Simulation summary

Compound & Space group & experiment & Method & Average volume per atom [A^3/atom] \\
\hline
Ba$_3$SrAg & Cm & - & r²SCAN & 51.1 \\
Ni$_3$Cu$_{13}$ & Amm2 & - & r²SCAN & 11.2 \\
Ag$_2$Zn$_2$F$_7$ & P$\bar{1}$ & - & r²SCAN & 14.2 \\
SrPd(SO$_4$)$_2$ & R$\bar{3}$ & - & r²SCAN & 12.2 \\
Tb$_2$Ni$_{12}$As$_7$ & P$\bar{6}$ & - & r²SCAN & 13.6 \\
Y$_4$Ni$_3$Ge$_{12}$ & Pmm2 & - & r²SCAN & 18.5 \\
YPd$_2$Sn & P2$_1$/m & YPd2Sn (Fm-3m): volume 18.81 Å³/atom (diffraction) & r²SCAN & 19.6 \\
RbNa$_2$HfCl$_8$ & P2/m & - & r2SCAN+rVV10 & 27.6 \\
Na$_2$PbHf$_2$Te$_6$ & C2/m & - & r2SCAN+rVV10 & 31.8 \\
lithium yttrium bromide & C2 & - & r2SCAN+rVV10 & 25.6 \\
TaCo$_2$Pd & P4/mmm & - & r²SCAN & 13.0 \\
ordered PdSn$_{0.5}$Si$_{0.5}$ & P2$_1$/m & - & r²SCAN & 17.4 \\
BaSr$_2$In$_3$ & P4/mmm & - & r²SCAN & 35.1 \\
Sc$_4$IrCu$_3$ & R$\bar{3}$m & - & r²SCAN & 16.9 \\
Tl2CuBr4 & P4/mmm & - & r2SCAN+rVV10 & 33.3 \\
K2HfCl2F4 & C2/m & - & r²SCAN & 20.4 \\
Pt$_2$VGe & Pmma & - & r²SCAN & 15.4 \\
TlCuCr4Se8 & F-43m & - & r²SCAN & 21.8 \\
RaCuFeCmO$_5$ & P4mm & - & r2SCAN+U & 13.6 \\
Pr$_2$NCl$_3$ & Ibam & - & r²SCAN & 24.3 \\
C12H8B2Br2O2 & P21/c & - & r2SCAN+rVV10 & 10.9 \\
CaMgPtSn & Cmc2$_1$ & - & r²SCAN & 22.2 \\
Co$_8$MnS$_8$ & Fm$\bar{3}$m & - & r²SCAN & 14.8 \\
Ti4MnPd3 & P4/mmm & - & r²SCAN & 14.9 \\
BaHgBr$_6$ & P2/m & - & r2SCAN+rVV10 & 36.2 \\
Zr$_6$PtBi$_2$ & P$\bar{6}$2m & - & r²SCAN & 22.8 \\
SrYCuSi$_3$ & Fmmm & - & r²SCAN & 20.4 \\
Na2UPu2S6 & C2/m & - & r2SCAN+rVV10 & 25.2 \\
Au$_3$CuMg & C2/c, No. 15 & - & r²SCAN & 16.2 \\
Sr$_5$CaBr$_{12}$ & C2/m & - & r2SCAN+rVV10 & 35.6 \\
ordered YPt$_2$In$_{0.5}$Al$_{0.5}$ & P$\bar{3}$m1 & - & r²SCAN & 19.4 \\
NdTaO4 & P2/c & NdTaO4 (C2/c): volume 13.06 Å³/atom (diffraction) & r²SCAN & 13.2 \\